DFT results

Task: estimate the GGA-PBEsol result for O substituting for N (site 4 of 4) in Ga5AlN4P2 (P3m1) (8.33% O doping).
Answer: D(E) averaged from about 0.4 eV below to about 0.4 eV above EF 0.095 states/eV per atom

Q: What does GGA-PBE give for a NaLuO2(001) slab (I41/amd) (film thickness 5.0 Å)?
A: The mean nearest-neighbour (NN) spacing is 2.171 Å, the geometric slab thickness excluding atomic radii is 3.049 Å and the minimum interatomic distance is 2.080 Å.

Task: estimate the GGA-PBEsol result for a (110) film of gold (≈9 Å thick, Au → Ni substitution at the outermost Au sites).
Answer: mean nearest-neighbour (NN) spacing 2.521 Å

In experiments on GaSe (phase not stated), the electron affinity is 3.35 eV.
Q: What does HSE06@PBE give for a sheet of δ-gallium selenide (P63mc) (3-layer slab)?
A: The electron affinity (EA) is 3.70 eV.

Task: estimate the GGA-PBEsol result for an Al2CS(11-20) slab (R-3m) (film thickness 8.0 Å) (remark: doubtful).
Answer: D(E) averaged from about 0.2 eV below to about 0.2 eV above EF 0.074 states/eV per atom

Q: What does PET-OMat-S (machine-learned potential) give for Y substituting for Zr in zirconia (P42/nmc) (1 in every 8 substituted)?
A: The energy of substitution is 2.10 eV.

Task: estimate the r2SCAN meta-GGA result for MgCd2Hg3S6 (Cm).
Answer: electron effective mass 0.10 m0

Q: What does PBE+D3 give for a CdHgSSe(11-20) slab (R3m) (film thickness 8.5 Å)?
A: The electron affinity (EA) is 4.54 eV.

Task: estimate the GGA-PBE result for I substituting for Se (next to 4 Zn) in CdZn3Se4 (Pmm2) (+1.2% biaxial strain in the (100) plane (cubic {110}), 1 in 16 substituted).
Answer: a-axis length 4.163 Å, length of lattice vector b 8.386 Å, lattice parameter c 5.931 Å, average distance from the dopant site to its 4 nearest neighbors 2.889 Å and relative change in volume per atom 2.128 %

Task: estimate the GGA-PBE result for Pb3SnTeS3 (P4/mmm).
Answer: V/N 28.7 Å³ per atom

Q: What does GGA-PBE give for Zr4CN3 (Pmmm)?
A: The a-axis length is 3.274 Å, the length of lattice vector b is 4.617 Å and the lattice parameter c is 6.542 Å.

In experiments on Ni (Fm-3m), the volume is 10.94 Å³/atom (293 K, diffraction).
Task: estimate the r2SCAN meta-GGA result for nickel (Fm-3m).
Answer: V/N 10.5 Å³ per atom

Task: estimate the vdW-DF-C09 result for Li2SrPbN2 (Fmmm).
Answer: theoretical bandgap energy 0.00 eV

Task: estimate the DFT-LDA result for a neutral O monovacancy in rutile (titanium dioxide) (O-rich limit, 24-atom supercell).
Answer: ΔEf 5.28 eV

Task: estimate the SevenNet-0 (machine-learned potential) result for a MgZnSSe(11-20) slab (P3m1) (film thickness 6.0 Å).
Answer: surface energy per unit area 0.45 J/m^2

Q: What does DFT-LDA give for the (100) surface of Ni2GeSi (P21) (9.2 Å film)?
A: The electron work function is 4.86 eV.